Simulation summary

Calculations on tetragonal GaCsTe2 in P4_12_12 with r²SCAN+rVV10 yield a bulk modulus of 21 GPa.
Calculations on cubic RhYTe in F-43m with r²SCAN+rVV10 yield a bulk modulus of 110 GPa.
Calculations on hexagonal calcium telluride in P6_3/mmc with r2SCAN yield a bulk modulus of 40 GPa. In experiments on CaTe (NaCl type, Fm-3m), the bulk modulus is 42 GPa (mean cation polyhedral modulus, equals crystal's by symmetry).
Calculations on rhombohedral HfIn7O12 in R-3 with r2SCAN yield a bulk modulus of 162 GPa.
Calculations on trigonal ZnCuSe2 in P3m1 with r2SCAN yield a bulk modulus of 69 GPa.
With r²SCAN+U, we obtain for LaCrO3 in Pnma a bulk modulus of 185 GPa. Experiment gives it a bulk modulus of 188 GPa (high-pressure neutron powder diffraction at room temperature).
Calculations on AuO in I41/a with r2SCAN yield a bulk modulus of 121 GPa.
Calculations on trigonal ZrBaTeO6 in P312 with r2SCAN yield a bulk modulus of 89 GPa.
Calculations on Ba4Ir3O10 in Cmce with r2SCAN yield a bulk modulus of 108 GPa.
With r2SCAN, we obtain for hexagonal CoZrGe in P-62m a bulk modulus of 150 GPa.
Calculations on liebenbergite (nickel orthosilicate) with r²SCAN+U yield a bulk modulus of 162 GPa. When Ni2SiO4 (Pnma) is measured, the bulk modulus is 163 GPa (olivine, single crystal, 300 K, high-pressure single-crystal XRD).
Calculations on La4O5 in I4/m with PBEsol yield a bulk modulus of 109 GPa.
With r²SCAN+rVV10, we obtain for tetragonal WTa2Si6 in I4/mmm a bulk modulus of 209 GPa.
Calculations on alpha-beryllium nitride with r2SCAN yield a bulk modulus of 227 GPa.
With r2SCAN, we obtain for Mg3Rh4Al in Im-3m a bulk modulus of 150 GPa.
Calculations on hawleyite (cadmium sulphide) with r2SCAN yield a bulk modulus of 60 GPa. In experiments on CdS (P63mc), the bulk modulus is 64.3 GPa.